Computed values

- 3R-MoS2 (space group R3m, rhombohedral): PBE+D3(BJ) volume per atom 17 Å³/atom [observed: volume 17.73 Å³/atom (diffraction)]
- cubic Cs3AlF6 (space group Fm-3m, cubic), -1% [110] uniaxial strain: DFT (r2SCAN) volume per atom 20 Å³/atom [observed: unstrained Cs3AlF6 (Fm-3m): volume 20.26 Å³/atom (diffraction)]
- ordered Mg0.5Zn0.5 (space group P-6m2, hexagonal): PBE+D4 volume per atom 18 Å³/atom
- δ′-NbN (space group P63/mmc): DFT (r2SCAN) volume per atom 11 Å³/atom [observed: volume 10.55 Å³/atom (diffraction)]
- Cl (space group Cmce): optB88-vdW (remark: doubtful: it relaxed to a cell whose proportions differ from the given one's by over 8%) volume per atom 26 Å³/atom [observed: volume 28.86 Å³/atom (113 K, diffraction)]
- RbMg2AsSe (space group I-4m2, tetragonal), biaxially strained by -1.5% in the (001) plane: DFT (PBEsol) volume per atom 31 Å³/atom
- spinel CuFeCr4S8: MACE-MPA-0 (machine-learned potential) (remark: not the ground state) volume per atom 17 Å³/atom [observed: volume 17.36 Å³/atom (diffraction)]
- BaSrTi2O6 (space group I4mm): DFT (PBE) (remark: doubtful: the cell's symmetry or starting geometry may have kept it from a lower structure) volume per atom 13 Å³/atom
- CsKO (space group F-43m), +1.6% biaxial strain in the (111) plane: PBE+D3(BJ) volume per atom 26 Å³/atom
- potassium lanthanum hafnium oxide KLaHf2O6 (space group Amm2, orthorhombic): DFT (PBEsol) volume per atom 14 Å³/atom
- B2 ZnEr (space group Pm-3m, cubic): DFT (PBE) volume per atom 23 Å³/atom
- ordered In0.5Ga0.5As (space group Aem2, orthorhombic), -1% [001] uniaxial strain: DFT (PBEsol) volume per atom 25 Å³/atom
- cesium rubidium lead chloride CsRbPb2Cl6 (space group P4/mmm, tetragonal): DFT (PBEsol) volume per atom 35 Å³/atom
- SiCl3 (space group C2/m, monoclinic): rev-vdW-DF2 volume per atom 28 Å³/atom
- ilmenite MgSnO3, under an applied pressure of 5 GPa: r2SCAN+D3(BJ)-ATM+SOC volume per atom 11 Å³/atom
- magnesium lead fluoride MgPbF6 (space group P4/mmm, tetragonal): DFT (PBEsol) volume per atom 18 Å³/atom [observed: MgPbF6 (R-3): volume 13.88 Å³/atom (diffraction)]
- zinc-blende GaBi, +1.6% [001] uniaxial strain: PBEsol+D3(BJ) volume per atom 31 Å³/atom
- RbKV2F8 (space group Pmmn): PBE+U volume per atom 16 Å³/atom
- B4N3P (space group P-6m2, hexagonal): PBE+D3(BJ) volume per atom 11 Å³/atom
- Ge-IV, under an applied pressure of 1 GPa: Tersoff (force field) volume per atom 21 Å³/atom [observed: Ge (Fd-3m) at ambient pressure: volume 22.63 Å³/atom (298 K, diffraction)]
- ordered Cd0.75Zn0.25Te (space group P3m1, trigonal): Stillinger-Weber (force field) volume per atom 32 Å³/atom
- CoNiGeSi (space group P21/m), -1% biaxial strain in the (010) plane: MACE-MPA-0 (machine-learned potential) volume per atom 13 Å³/atom
- copper manganese phosphide CuMnP (space group P4/nmm, tetragonal), +2.4% [100] uniaxial strain: MACE-MPA-0 (machine-learned potential) volume per atom 12 Å³/atom
- ordered Hf0.2Zr0.8N (space group I4/m, tetragonal), -1.5% [001] uniaxial strain: DFT (PBEsol) volume per atom 12 Å³/atom